formula, symmetry, system, functional, remark, result, experiment
C54 TiSi2, -, (001) in-plane biaxial strain of -3.6%, MS-PBEl, -, average volume per atom 13.2 Å³ per atom, unstrained TiSi2 (Fddd): volume 14.14 Å³/atom (diffraction)
BeNa2I3Br, "Cm, No. 8", in the unit cell of BeAg2I3Br, PBEsol, -, average nearest-neighbor distance 2.407 Å; average Na-site bond length (4 nearest neighbors) 2.902 Å, -
Y2PdAg, P4/mmm, +1% biaxial strain in the (110) plane, PET-OMat-S (machine-learned potential), without LO-TO splitting, highest optical phonon frequency at Γ 152 1/cm, -
Ag3AuSe2, "R32, No. 155", uniaxial strain ε = +1% along [11-20], r²SCAN+SOC, -, average volume per atom 22.3 Å³ per atom, unstrained Ag3AuSe2 (I4132): volume 20.62 Å³/atom (diffraction)
Li2PbF6, "P-31m, No. 162", -, PBEsol, -, static εr 8.1, -
Pb6SeTe5, "C2/m, No. 12", -, HSE06, -, E_form -0.49 eV/atom, -
Ta2Nb3C2N3, "P-6m2, No. 187", in the unit cell of Ta2Mo3C2N3, HSE06, -, D(E) averaged from about 0.2 eV below to about 0.2 eV above EF 0.296 states/eV per atom, -
ordered CuIn0.5Al0.5Se2, "I-4, No. 82", (001) in-plane biaxial strain of +0.75%, LDA, -, average volume per atom 22.1 Å³ per atom, -
LiAlS2O8, C2/m, -, r2SCAN, -, harmonic mean of the directional hole effective masses 1.922 m₀, -
VCo3Ga2, "Cmmm, No. 65", -, mBEEF, -, D(E) averaged from about 0.4 eV below to about 0.4 eV above EF 0.503 states/eV per atom; spin polarization near EF 45.55 %; largest atomic spin magnetic moment 1.064 μ_B, -
Cd3HgSeTe3, Amm2, -, LDA, -, E_form -0.24 eV/atom, -
RhPt4Al5, "P4/mmm, No. 123", -, PBEsol, without LO-TO splitting, highest optical phonon frequency at Γ 350 1/cm, -
ordered Hf0.5Zr1.5Pd, "P4mm, No. 99", -, r2SCAN, -, ρ_calc 9.277 g/cm³; average nearest-neighbor distance 2.888 Å; length of lattice vector a 3.315 Å; c-axis lattice parameter 10.83 Å; average Pd-site bond length (12 nearest neighbors) 3.035 Å, -
VTaO4, "F222, No. 22", -, HISS, not the ground state, average volume per atom 12.0 Å³ per atom, -
RuIr3Ga4, "Im-3m, No. 229", -, r²SCAN+rVV10, -, D(E) averaged from about 0.4 eV below to about 0.4 eV above EF 0.178 states/eV per atom, -
WRh2Cu, "Pmmm, No. 47", -, PBEsol, -, ν_VRH 0.304; longitudinal sound velocity vl (polycrystalline) 5.633 km s⁻¹; transverse wave speed cT in a polycrystalline solid 2.988 km s⁻¹; Debye characteristic temperature from elastic data 417.3 K, -
AlPSSe3, "P1, No. 1", -, PBEsol, -, harmonic mean of the directional hole effective masses 0.714 m₀; arithmetic mean of the Voigt and Reuss shear moduli 14.23 GPa; aggregate Young's modulus Y (VRH) 35.15 GPa; ν_VRH 0.235; longitudinal sound velocity vl (polycrystalline) 3.341 km s⁻¹, -
Li3Co4Ni2Ge3, "Imm2, No. 44", -, PET-OMat-S (machine-learned potential), -, arithmetic mean of the Voigt and Reuss shear moduli 79.47 GPa; aggregate Young's modulus Y (VRH) 201.7 GPa; max. Γ phonon freq. (computed cell) 482.0 1/cm; mixing enthalpy with respect to Fm-3m LiCo2Ge and Fm-3m LiNi2Ge -12.46 meV per atom; ν_VRH 0.269; longitudinal sound velocity vl (polycrystalline) 5.838 km s⁻¹, -
InGa5Bi6, "P3m1, No. 156", -, PBEsol, without LO-TO splitting, highest optical phonon frequency at Γ 175 1/cm, -
RuRh3, "P4/mmm, No. 123", -, PBEsol, without LO-TO splitting, highest optical phonon frequency at Γ 234 1/cm, -
B2 RhY, -, -, PBEsol, -, average volume per atom 19.3 Å³ per atom, volume 19.77 Å³/atom (diffraction)
Ga7NP6, "I-4m2, No. 119", -, GFN1-xTB (tight binding), -, minimum optical phonon frequency ω_min at the Γ point (imaginary modes negative) 53.90 1/cm, -
OsSi4P4, P1, -, optB88-vdW, doubtful: it includes the strain energy of another functional's geometry, E_form -0.32 eV/atom, -
RbFeF6, R-3m, -, PBEsol, -, E_form -2.19 eV/atom, -